Simulation summary

Within HSE (33% exact exchange) defect energies in mass action, GaAs:Ge ([Ge] = 10^17.08 cm⁻³, growth temperature 800 °C, anion share 0) is found to have a common logarithm of the number of holes per cubic centimeter of 17.01, a log10 of the compensating charge density in e/cm³ of 12.1, a log₁₀(solubility/cm⁻³) of 19.70 and a dopant supersaturation of -1.01 eV.
Within DFT (PBE), BaRh2 in Fd-3m is found to have a calculated density of 9.21 g/cc, an E_coh per atom of 4.55 eV atom⁻¹ and a Fermi-level density of states of 1.66 per eV per atom.
Within our DFT code (PBE), the Rh3Ni-covered rhodium (111) slab strained by +1% is found to have a centre of gravity of the d band of -1.83 eV, a lowest second-layer exchange energy of -0.11 eV, an OH scaling-relation residual of -0.03 eV and an ORR overpotential of 1.45 V.
BaSO4 in I-42m was studied in DFT (r2SCAN), where its magnetization M equals 0.00 μB/atom.
zinc-doped InP with a dopant concentration of 10^17.3 cm⁻³, annealed at 475 °C after growth at 1000 °C, an anion share of 0.33 and a hydrogen partial pressure of 10^−1 bar was studied in VASP (PBEsol with hybrid band edges), where its common logarithm of the number of holes per cubic centimeter equals 17.27, its log10 of the compensating charge density in e/cm³ equals 15.03, its log₁₀(solubility/cm⁻³) equals 19.79 and its dopant supersaturation equals -0.896 eV.
Zr3Ni4Sn3 in P3m1 was studied in DFT (r2SCAN), where its volume equals 17.6 Å³ per atom.
NaBaHO in P4/mmm was studied in hybrid DFT (HSE06), where its calculated electronic band gap equals 3.42 eV.
Within VASP (PBEsol with hybrid band edges), germanium-doped GaSb containing 40 mol% AlSb, with a dopant concentration of 10^19.33 cm⁻³, after growth in 10^−3 bar of hydrogen at 700 °C and anion share 0 followed by annealing at 350 °C (remark: in holes, at the solubility limit) is found to have a doping limit in cm⁻³ (log10) of 19.95.
LaAgO2 in R-3m was studied in BEEF-vdW, where its calculated density equals 5.75 g/cc.
Within DFT (r2SCAN), Cs2Li3TlO4 in Ibam is found to have a volume of 16.5 Å³ per atom.
EuFe2P2 in I4/mmm was studied in DFT (r2SCAN), where its magnetization M equals 0.00 μB/atom. Experimentally, EuFe2P2 (I4/mmm) has a saturation moment per atom of 1.34 μB (ThCr2Si2-type, powder, 2 K, magnetization vs field).
Within DFT (r2SCAN), Al2O3: the α-Al2O3(0001) surface with 2 F and 2 H added, structure 4f9a94 is found to have an E_rel (start = 0) of -0.46 eV.
LiMgPd in Pbam was studied in DFT (r2SCAN), where its volume equals 15.9 Å³ per atom.
Within PET-OMat, on slabs that it relaxed and DFT didn't, YNb2N4 in C2/m is found to have a mean surface energy γ of the equilibrium morphology, with slab geometries optimised by an ML potential alone of 0.84 J/m^2, a Wulff area fraction of the predominant crystal form, from slabs optimized solely with a machine-learned interatomic potential of 53 %, a flatness of the Wulff polyhedron from surface slabs optimised solely by an ML potential of 1.2, an equilibrium morphology elongation from slabs optimized solely with a machine-learned force field of 1 and an equilibrium morphology sphericity from slabs optimized solely with a machine learning force field of 0.84.
Within r2SCAN+rVV10, LiPb2Se6 (001) in I4/mcm (a different cut) is found to have a γ_surf of 0.40 J/m^2.
Within DFT (r2SCAN), Ca3Si4 (100) in C2/c is found to have a WF of 1.73 eV.
Within DFT (r2SCAN), Hg3Zn in P6_3/m is found to have a magnetization M of 0.00 μB/atom.
L10 PdCd (101) was studied in DFT (r2SCAN), where its WF equals 4.47 eV.
Within DFT (PBE), CsY2Pb2 in I4/mmm is found to have an enthalpy of formation of -0.16 eV atom⁻¹.
Mg3Pd2Au2 in I4/mmm was studied in DFT (r2SCAN), where its volume equals 16.5 Å³ per atom.
Within r2SCAN+rVV10, Hf2Sb in I4/mmm is found to have an enthalpy of formation of -0.48 eV atom⁻¹.
CuAlI4 in I-4 was studied in hybrid DFT (HSE06), where its calculated electronic band gap equals 3.84 eV.
SnS:Na ([Na] = 10^19.05 cm⁻³, growth temperature 350 °C, anion share 1) was studied in HSE (33% exact exchange), where its acceptor binding energy equals 0.00140 eV.
ThAu2Bi in Fm-3m was studied in DFT (PBE), where its magnetization M equals 0.00 μB/atom.